DFT results

crystal	space group	experiment	functional	shear modulus of elasticity [GPa]	Young modulus [GPa]
A15 SiV$_{3}$	-	Young's modulus = 213 GPa (ultrasonic)	r²SCAN	87	228
YCo2Si2	I4/mmm	-	r²SCAN	109	266
MgO$_{3}$Pb	R3c	-	r²SCAN	73	186
Co5B16	Pmma	-	r²SCAN	187	457
θ-Al$_{2}$O$_{3}$	-	Al2O3 (trigonal, R-3c): shear modulus = 163 GPa (polycrystal, 293 K); Al2O3 (α, R-3c): Young's modulus = 380 GPa	r2SCAN+rVV10	114	288
SiTe	R-3m	-	r2SCAN+rVV10	24	59
LaNi2Al3	P6/mmm	-	r²SCAN	64	161
Ba$_{3}$I$_{2}$Si	Fddd	-	r2SCAN+rVV10	13	32
O$_{4}$TaTi	I4$_{1}$md	-	r2SCAN+U	102	266
CuO$_{8}$V$_{2}$Zn$_{2}$	P-1	-	r2SCAN+U+rVV10	35.3	93.1
FeNi$_{8}$	I4/mmm	-	r²SCAN	108	279
Gd$_{2}$MoO$_{6}$	C2/c	-	r²SCAN	55	142
Cu$_{2}$HgSe$_{2}$SiTe$_{2}$	C2	-	r2SCAN+rVV10	24	64.4
NaCl-type HgPo	-	-	r²SCAN	15	41
Ti4CrGe3	P-31m	-	r²SCAN	84	207
GaSbTe	Pnma	-	r2SCAN+rVV10	10	25